We ran r2SCAN+rVV10 on Ta4BC3 (Cmcm, no. 63) and found that its atomic volume is 11.1 A^3/atom. When ferroelectric orthorhombic HfO2 is calculated with hybrid DFT (HSE06), the atomic volume is 11.1 A^3/atom. Experiment gives HfO2 (P21/c) a volume of 11.53 Å³/atom (diffraction).